Formula  Symmetry  Case  Functional  Remark  Result  lab value
BiMnO2S  P4mm  fixed BiCoO2S cell  DFT-PBE  -  density of states N(E) averaged over approximately EF ± 0.2 eV 0.157 states/eV per atom; DOS spin polarization near EF 99.94 %; largest local magnetic moment (spin contribution) 3.116 Bohr magnetons  -
Mg3Cd2O5  I4/mmm  +2.4% biaxial strain in the (100) plane  PET-OMAD-S (machine-learned potential)  -  cell volume per atom 11.5 Å³ per atom  -
PbAl2ZrO6 (lead aluminum zirconium oxide)  R32  -  DFT-PBE  -  cell volume per atom 10.8 Å³ per atom  -
Cs2AgYBr6 (cesium silver yttrium bromide)  P4/mmm  P4/mmm atomic arrangement with 67% mixed pairs  DFT-PBEsol  -  energy relative to the ordered Fm-3m structure 24.69 meV/atom  -
Sc3In2N5  I4/mmm  -  DFT-PBEsol  doubtful: the gap is so narrow that the bands may be inverted  reciprocal of the direction-averaged inverse hole effective mass 0.476 m_e  -
ordered ZrS1.8Se0.2  P3m1  -  PBE+D3(BJ)  -  reciprocal of the direction-averaged inverse hole effective mass 0.308 m_e  -
titanium monocarbide  P-6m2  -  DFT (LDA)  -  density of states N(E) averaged over approximately EF ± 0.2 eV 0.165 states/eV per atom; average electron speed at the Fermi level 2.942 10⁵ m/s; energy relative to the rock-salt phase 733.5 meV/atom  -
ordered Mg1.5Zn1.5Ga2N4  C2  fixed Mg3Zn3Al4N8 cell  DFT-PBEsol  -  electron band mass 0.15 m_e  -
Mg2AuIn intermetallic  Pmm2  -  PET-OMat-S (machine-learned potential)  without LO-TO splitting  highest-frequency Γ mode without LO–TO splitting 257 cm-1  -
PtCu6 intermetallic  R-3m  -  EAM (force field)  without LO-TO splitting  highest-frequency Γ mode without LO–TO splitting 271 cm-1  -
AlB2P2As  I-4m2  -  DFT-PBEsol  -  calculated minimum direct energy gap 0.554 eV  -
GaSb  I-4m2  -  DFT (LDA)  -  cell volume per atom 22.2 Å³ per atom  -
L12 Ni3Mn  Pm-3m  +1% biaxial strain in the (111) plane  LAK  -  magnetic moment 1.39 μB/atom  unstrained Ni3Mn (Cu3Au type, Pm-3m): saturation moment per atom 1.1 μB (0 K, ordered state)
GaAlPBi  Pmm2  -  r²SCAN+rVV10  without LO-TO splitting  highest-frequency Γ mode without LO–TO splitting 390 cm-1  -
CoNi2Cu intermetallic  P4mm  (001) biaxial strain, ε = -2%  DFT-PBE  -  calculated energy band gap 0.00 eV  -
ordered Ga0.5Al1.5O3  R3  (11-20) biaxial strain, ε = -0.75%  DFT-PBEsol  -  calculated minimum direct energy gap 4.926 eV  Ga0.5Al1.5O3 (alloy, R-3c): band gap 7.88 eV (film, XPS energy-loss onset)
K2PtH4 (potassium platinum hydride)  I4/mmm  uniaxial [100] strain of -2.4%, laterally clamped  DFT-PBEsol  -  frequency of the lowest Γ-point optical mode (negative values denote imaginary frequencies) 94.07 cm-1; ε∞ (isotropic average) 2.999; directionally averaged long-wavelength refractive index 1.732  -
γ-phosphorus(V) nitride  Imm2  -  PBE+D3(BJ)  -  electron band mass 0.86 m_e  -
Al2PCl2Br  P2/m  -  DFT (LDA)  -  calculated minimum direct energy gap 1.771 eV  -
GaAl2As3 (gallium aluminum arsenide)  P3m1  under uniaxial strain of -1.6% in the [1-100] direction  MS2  -  cell volume per atom 22.8 Å³ per atom  -
rubidium auride  Pm-3m  -  DFT-PBE  without LO-TO splitting  highest-frequency Γ mode without LO–TO splitting 61 cm-1  -
BN  F-43m  +2% biaxial strain in the (001) plane, other dimensions held  CHGNet 0.3.0 (machine-learned potential)  -  frequency of the lowest Γ-point optical mode (negative values denote imaginary frequencies) 731.8 cm-1  -
ordered AsSeBr0.25Cl0.25I0.5  -  free-standing 2D crystal, uniaxially strained by +2.25% along a shortest lattice vector, transverse dimensions unchanged  DFT-PBE  doubtful: the k-points may have missed a band edge, or a crossing of bands  electron band mass 0.38 m_e  -
Hf4S2Se3Te3  P3m1  -  r²SCAN+rVV10  doubtful: it includes the strain energy of another functional's geometry  formation energy -1.40 eV/atom  -